{"formula": "ordered Mg₀.₂₅Cd₀.₅Zn₀.₂₅Se", "sg": "Amm2", "xc": "PBEsol", "theoretical widest gap near the Fermi level [eV]": 0.950, "theoretical gap between filled and empty levels [eV]": 0.950}
{"formula": "ordered In₀.₆Ga₀.₄As", "sg": "Imm2", "case": "(100) slab, 8.4 Å film", "xc": "PBEsol", "electron affinity [eV]": 3.96}
{"formula": "ordered In₀.₅Ga₀.₅P₀.₅As₀.₅", "sg": "P3m1", "xc": "PBE", "remark": "doubtful", "shear modulus (Hill average) [GPa]": 29.42, "Young's modulus (Hill average) [GPa]": 75.45, "elastic constant C11 [GPa]": 94.17, "elastic constant C12 [GPa]": 44.49, "elastic constant C13 [GPa]": 28.40, "elastic constant C33 [GPa]": 129.6}
{"formula": "NaCl-type SnSe", "experiment": "a = 6.02 Å (cF8)", "xc": "PBEsol", "lattice constant a [Å]": 5.950}
{"formula": "Al₂NP", "sg": "P3m1", "case": "(11-20) slab, 5.2 Å film", "xc": "PBE", "electron affinity [eV]": 3.92}
{"formula": "NaCrSe2", "sg": "R-3m", "case": "(11-20) surface, 3.8 Å film", "xc": "MACE-MPA-0 (machine-learned potential)", "surface energy [J/m2]": 0.39}
{"formula": "CoCu3", "sg": "Pm-3m", "case": "(111) surface, 8.2 Å film", "xc": "MEAM (force field)", "surface energy [J/m2]": 1.28}
{"formula": "TiGe₂", "case": "(010)-cut slab, about 11 Å thick", "xc": "LDA", "density of states within about 0.2 eV of the Fermi level [states/eV per atom]": 0.536}
{"formula": "Mg3In2SiO8", "sg": "Cm", "xc": "SevenNet-0 (machine-learned potential)", "elastic Debye temperature [K]": 503.2}
{"formula": "SnGe₅", "sg": "C2/m", "case": "(110) slab, 7.9 Å film, hydrogen-capped", "xc": "PBE", "surface energy relative to the bulk and H2 molecules [J/m²]": 0.434}
{"formula": "BaCd₂Sb₂", "sg": "P-3m1", "xc": "PBE", "remark": "doubtful", "density of states within about 0.2 eV of the Fermi level [states/eV per atom]": 0.043}
{"formula": "ordered In₀.₂₅Al₀.₇₅Sb", "sg": "Pmm2", "xc": "MACE-MPA-0 (machine-learned potential)", "volume [Å³/atom]": 31.3}
{"formula": "RbBa₂PCl₂", "sg": "P-6m2", "case": "(11-20) slab, 4.5 Å film", "xc": "PBEsol", "mean distance to the nearest neighbour [Å]": 3.037, "distance between the film's outermost nuclei [Å]": 2.322, "shortest distance between two atoms [Å]": 2.970}
{"formula": "Cu₃Al", "sg": "Pmmn", "case": "(001) slab, 9.1 Å film", "xc": "PBE", "mean distance to the nearest neighbour [Å]": 2.553, "distance between the film's outermost nuclei [Å]": 7.354, "shortest distance between two atoms [Å]": 2.539}
{"formula": "Cd₂ZnS₂Se", "sg": "P3m1", "xc": "PBE", "volume [Å³/atom]": 25.1}
{"formula": "Zr₅Te₄", "sg": "I4/m", "case": "(110) slab, 7.6 Å film", "xc": "PBEsol", "work function [eV]": 3.69}
{"formula": "CoAgCu", "sg": "P2₁/m", "case": "(010) slab, 5.4 Å film", "xc": "PBE", "density of states within about 0.2 eV of the Fermi level [states/eV per atom]": 0.896, "spin polarisation near the Fermi level [%]": -58.55, "largest spin moment on one atom [μB]": 1.854}
{"formula": "Sc3AlO6", "sg": "R3", "xc": "TPSS", "volume [Å³/atom]": 11.0}
{"formula": "ordered Sb₂Se₀.₅S₂.₅", "sg": "Cm", "case": "free-standing 2D crystal, 1 layer", "xc": "PBE+D3(BJ)", "remark": "doubtful", "ionization energy [eV]": 5.56}
{"formula": "ordered SnGe₀.₅Si₁.₅N₄", "sg": "Pm", "case": "point defect C_N (site 6 of 8), 6.25% C", "xc": "PBE0@PBE", "theoretical gap between filled and empty levels [eV]": 2.812, "net spin moment of the cell [μB]": 1, "largest spin moment on one atom [μB]": 0.249}
{"formula": "ordered AlP₀.₇₅As₀.₂₅", "sg": "R3m", "case": "point defect Ge_As, 1 in 4", "xc": "PBEsol", "lattice constant a [Å]": 3.895, "lattice constant c [Å]": 38.64, "mean distance from the doped site to its 4 nearest neighbours [Å]": 2.450, "change in volume per atom [%]": 0.205}
{"formula": "TiRuRhAl", "sg": "P4mm", "xc": "HSE06", "theoretical band gap [eV]": 0.00}
{"formula": "Si2CGe", "sg": "P3m1", "case": "(11-20) surface, 8.6 Å film", "xc": "PBEsol", "ionization energy [eV]": 4.58}
{"formula": "In₂Si₂O₇", "sg": "C2/m", "case": "point defect N_O (site 2 of 3), 14.3% N", "xc": "PBEsol", "net spin moment of the cell [μB]": 1, "largest spin moment on one atom [μB]": 0.496}
{"formula": "ZrGe", "case": "(10-10)-cut slab, about 10 Å thick, with Si for the outermost Ge", "xc": "PBEsol", "work function [eV]": 4.21}
{"formula": "PbSiGe₂", "sg": "P1", "case": "point defect V_Ge⁰ (site 3 of 4), 32-atom cell, from the pure elements", "xc": "PET-OMAD-S (machine-learned potential)", "defect formation energy [eV]": 1.24}
{"formula": "In₂Ga₃AlN₆", "sg": "P3m1", "case": "point defect Se_N (site 3 of 6), 1 in 24", "xc": "LDA", "remark": "doubtful: it includes the strain energy of another functional's geometry", "substitution energy [eV]": 2.24}
{"formula": "Sn2STe", "sg": "Cm", "xc": "PBEsol", "volume [Å³/atom]": 27.0}
{"formula": "BiSbSeTe₂", "case": "free-standing 2D crystal", "xc": "r2SCAN", "energy of formation [eV/atom]": -0.25}
{"formula": "chalcopyrite ZnSnP2", "sg": "I-42d", "experiment": "band gap 1.45 eV (298 K)", "xc": "HSE06@PBE", "theoretical band gap [eV]": 1.68}
{"formula": "hcp Ag", "sg": "P6₃/mmc", "case": "(0001) slab, 4.8 Å film", "xc": "LDA", "density of states within about 0.2 eV of the Fermi level [states/eV per atom]": 0.308}
{"formula": "TiO₂", "sg": "P6₂22", "experiment": "TiO2 (P42/mnm): volume 10.40 Å³/atom (diffraction)", "xc": "Buckingham (force field)", "volume [Å³/atom]": 21.4}